crystal & space group & method & remark & result & measured \\
\hline
SnInTi2 & I4/mmm, no. 139 & r2SCAN & - & largest site-resolved magnetic moment 0.86 Bohr magnetons; J_s 0.00 T; Fermi-level spin polarization magnitude 0.00 %; E(lowest non-FM order) − E(FM) -27 meV per magnetic atom & - \\
RhMnTe & F-43m, no. 216 & r2SCAN & - & largest site-resolved magnetic moment 4.06 Bohr magnetons; J_s 0.83 T; Fermi-level spin polarization magnitude 65 %; E(lowest non-FM order) − E(FM) 21 meV per magnetic atom & - \\
Ba5Sb2P & C2/c, no. 15 & r2SCAN+rVV10 & the magnetic order is undecided & largest site-resolved magnetic moment 0.08 Bohr magnetons; J_s 0.03 T; Fermi-level spin polarization magnitude 58 % & - \\
TcSi7Se8S7F & P1, no. 1 & r2SCAN+rVV10 & - & largest site-resolved magnetic moment 2.52 Bohr magnetons; J_s 0.08 T & - \\
GaZrFe2 & Fm-3m, no. 225 & r2SCAN & the magnetic order is undecided & largest site-resolved magnetic moment 2.79 Bohr magnetons; J_s 0.92 T; Fermi-level spin polarization magnitude 44 %; E(lowest non-FM order) − E(FM) 1 meV per magnetic atom & - \\
In2MnNiO6 & P2_1/c, no. 14 & r2SCAN+U & - & largest site-resolved magnetic moment 2.74 Bohr magnetons; J_s 0.56 T; E(lowest non-FM order) − E(FM) 9 meV per magnetic atom & ordered moment = 3 μB (for Mn, 1.5 K, neutron powder diffraction) \\
AlSc3Mn2O8 & P2_13, no. 198 & r2SCAN+U & - & largest site-resolved magnetic moment 4.15 Bohr magnetons; J_s 0.00 T; E(lowest non-FM order) − E(FM) -34 meV per magnetic atom & - \\
Ir9Co5Mn2 & P-6m2, no. 187 & r2SCAN & - & largest site-resolved magnetic moment 3.32 Bohr magnetons; J_s 0.32 T; Fermi-level spin polarization magnitude 51 %; E(lowest non-FM order) − E(FM) -12 meV per magnetic atom & - \\
Ba4Mn4CrO4(SO4)7 & P3 & r2SCAN+U & the magnetic order is undecided & largest site-resolved magnetic moment 4.30 Bohr magnetons; J_s 0.00 T; E(lowest non-FM order) − E(FM) -1 meV per magnetic atom & - \\
V4Ta4FeSr7O24 & P1, no. 1 & r2SCAN+U & - & largest site-resolved magnetic moment 3.37 Bohr magnetons; J_s 0.00 T; E(lowest non-FM order) − E(FM) -17 meV per magnetic atom & - \\
MoZn3S4 & P-42m, no. 111 & HSE06 & the magnetic order is undecided & largest site-resolved magnetic moment 2.41 Bohr magnetons; J_s 0.00 T; E(lowest non-FM order) − E(FM) -32 meV per magnetic atom & - \\
Mo3NTe3 & R-3, no. 148 & r2SCAN & the magnetic order is undecided & largest site-resolved magnetic moment 0.13 Bohr magnetons; J_s 0.06 T; Fermi-level spin polarization magnitude 26 %; E(lowest non-FM order) − E(FM) 3 meV per magnetic atom & - \\
K3MoO5 & P4/nmm & r2SCAN+U & - & largest site-resolved magnetic moment 0.92 Bohr magnetons; J_s 0.00 T; E(lowest non-FM order) − E(FM) -3 meV per magnetic atom & - \\
CrZr2VN4 & P63/mmc & r2SCAN & - & largest site-resolved magnetic moment 2.18 Bohr magnetons; J_s 0.14 T; Fermi-level spin polarization magnitude 77 %; E(lowest non-FM order) − E(FM) -21 meV per magnetic atom & - \\
CuPdVO6 & P-421m & r2SCAN & - & largest site-resolved magnetic moment 0.87 Bohr magnetons; J_s 0.00 T; Fermi-level spin polarization magnitude 0.00 %; E(lowest non-FM order) − E(FM) -86 meV per magnetic atom & - \\
Mn13PbSeS13 & R3, no. 146 & HSE06 & - & largest site-resolved magnetic moment 4.45 Bohr magnetons; J_s 0.00 T; E(lowest non-FM order) − E(FM) -59.4 meV per magnetic atom & - \\